Computed values

Calculations on P_{In} in 3R-silver indium oxide (site fraction 1/7) with PBEsol yield a substitution energy of 0.65 eV. Calculations on Ca substituting for W in triclinic CuWO4 (P-1) (1 in 4) with SOGGA (remark: not the ground state; doubtful) yield a calculated widest gap near the Fermi level of 1.508 eV. As measured, undoped CuWO4 (triclinic, wolframite-related, P-1) has a band gap of 2.3 eV (300 K, optical absorption). With r²SCAN+rVV10, we obtain for As_{Si} in Fe6CSi2 (P-62m) (site fraction 1/6) a density of states within about 0.4 eV of the Fermi level of 0.488 states/eV per atom, a spin polarisation near the Fermi level of -56.85 %, a net spin moment of the cell of 37.82 μB and a largest spin moment on one atom of 2.420 μB. Calculations on Ni2Rh8RuFe (Cm) with MACE-MPA-0 (machine-learned potential) yield a bulk modulus of 248 GPa. With HSE06, we obtain for Ir substituting for Ag in AgBC4N4 (P-43m) (1 in 4) a mean distance from the doped site to its 4 nearest neighbours of 1.946 Å. With HSE12s, we obtain for O substituting for N (site 4 of 4) in TaNb2N3 (Imm2) (1 in 12) a density of states within about 0.4 eV of the Fermi level of 0.104 states/eV per atom. With HISS, we obtain for a (010)-oriented surface of AlCdCuTe3 (Cm) (slab thickness = 4.3 Å) an electron affinity of 2.99 eV. With r2SCAN, we obtain for neutral Vac_{Fe} in Cu2PtFe (I-4m2) (supercell size: 32 atoms) a density of states within about 0.4 eV of the Fermi level of 0.502 states/eV per atom, a spin polarisation near the Fermi level of -50.07 %, a net spin moment of the cell of 26.06 μB and a largest spin moment on one atom of 3.373 μB.